We ran PET-MAD-S 1.6 (machine-learned potential) on NbMo3N4 (space group P-6m2) and found that its formation energy is -0.7 eV/atom.

When alpha-quartz-type CO₂ (pressure: 7.5 GPa) is calculated with GGA-PBEsol, the hole mass (harmonic mean over directions) is 1.701 m_e.

We ran r²SCAN on O9 Pb3 Sn1 Zr2 (space group Cm, monoclinic) and found that its density is 8.180 g/cm³, its mean distance to the nearest neighbour is 2.116 Å, its lattice constant a is 10.27 Å, its lattice constant b is 5.860 Å, its lattice constant c is 7.196 Å and its β of the conventional cell is 90.60 °.

When a 2D sheet of In1 Te1 is calculated with GGA-PBE, the electron affinity is 4.0 eV.

We ran GGA-PBE on B2 Mn1 (space group P6/mmm, hexagonal) (remark: not the ground state) and found that its elastic constant C12 is 167.2 GPa, its elastic constant C13 is 119.0 GPa, its elastic constant C33 is 396.4 GPa, its elastic constant C44 is 132.9 GPa, its largest spin moment on one atom is 1.820 μB and its Poisson's ratio (Hill average) is 0.230. As measured, B2 Mn1 (P6/mmm) has an ordered moment of 2.6 μB (powder, for Mn, neutron diffraction).

When Ga1 O6 Sc3 (space group Cm, monoclinic) is calculated with GGA-PBE, the computed smallest direct gap is 3.699 eV.

We ran MEAM (force field) on Co1 Mn3 Ni4 (space group Cmmm, orthorhombic) (remark: doubtful: it relaxed to a cell whose proportions differ from the given one's by over 8%) and found that its shear modulus (Hill average) is 64.67 GPa and its Young's modulus (Hill average) is 172.2 GPa.

When Ca1 Zn2 (space group P6/mmm, hexagonal) (pressure: 3 GPa) is calculated with GGA-PBEsol, the computed band gap is 0.0 eV.

When L10-ordered FePt is calculated with LDA (remark: without LO-TO splitting), the highest zone-center phonon is 240 cm-1.

We ran WC on Bi2 Ca1 Pb1 (space group P4/mmm, tetragonal) and found that its formation energy is -0.4 eV/atom.

When N2 Ta1 Zn1 (space group P6̄m2, hexagonal) is calculated with PET-OMat-S (machine-learned potential), the lowest optical phonon at the zone centre (negative if imaginary) is 52.61 cm⁻¹.

When Ge6 Hf3 Mn3 Y1 (space group P6mm, hexagonal) is calculated with AM05 (remark: doubtful: it includes the strain energy of another functional's geometry), the formation energy is -0.3 eV/atom.

When Ta3VS10 (space group Pm) is calculated with revPBE, the formation energy is -0.7 eV/atom.

When monoclinic Nb₆C₅ ([100] axis strained uniaxially by -1.2%) is calculated with GGA-PBE, the lattice constant a is 5.429 Å, the lattice constant b is 9.517 Å, the lattice constant c is 5.492 Å, the density is 7.666 g/cm³, the mean distance to the nearest neighbour is 2.147 Å and the shortest distance from C to its first shell of neighbours is 2.110 Å. Measurements on Nb6C5 (C2/m) find a = 5.447, b = 9.435, c = 5.447 Å (diffraction, on the paper's own axes).

We ran GGA-PBEsol on Hf1 K1 La1 Nb1 O6 (space group F4̄3m, cubic) (pressure: 2.5 GPa) (remark: doubtful) and found that its lattice constant a is 8.053 Å and its mean distance from the Hf site to its 6 nearest neighbours is 2.040 Å.

We ran r²SCAN on TiMo5 (space group P4/mmm) (remark: doubtful: the k-mesh, or the interpolation on it, may be too coarse) and found that its density of states within about 0.2 eV of the Fermi level is 0.483 states/eV per atom.

When Ge1 Si1 (space group R3̄m, rhombohedral) is calculated with MACE-MPA-0 (machine-learned potential), the lowest optical phonon at the zone centre (negative if imaginary) is 84.60 cm⁻¹.

We ran GGA-PBEsol on Fe1 O6 Sr2 Zr1 (space group Fm3̄m, cubic) ([110] axis strained uniaxially by -1.6%) and found that its computed band gap is 0.0 eV.

We ran PET-OMAD-S (machine-learned potential) on B1 Ga5 N4 P2 (space group P3m1, trigonal) and found that its lowest optical phonon at the zone centre (negative if imaginary) is 58.31 cm⁻¹.

We ran PBE+U on F3 Hg1 Ni1 (space group Pm3̄m, cubic) and found that its volume is 14 Å³/atom.

We ran GGA-PBE on RbO3Br (space group R3m) and found that its hole mass (harmonic mean over directions) is 2.567 m_e.

When CdI2-type MgI₂ (space group P3̄m1, trigonal) (+1.6% equibiaxial strain in (0001)) is calculated with optB88-vdW, the lowest optical phonon at the zone centre (negative if imaginary) is 66.40 cm⁻¹.

We ran HSE06@PBE on Ca1 O3 Zr1 (space group P3m1, trigonal) and found that its computed smallest direct gap is 5.614 eV.

We ran GGA-PBE on O4 Sc1 Ta1 (space group Cmmm, orthorhombic) (-1.2% equibiaxial strain in (001)) and found that its energy relative to the unstrained cell is 4.009 meV/atom and its mean in-plane stress, positive in tension is -4.131 GPa.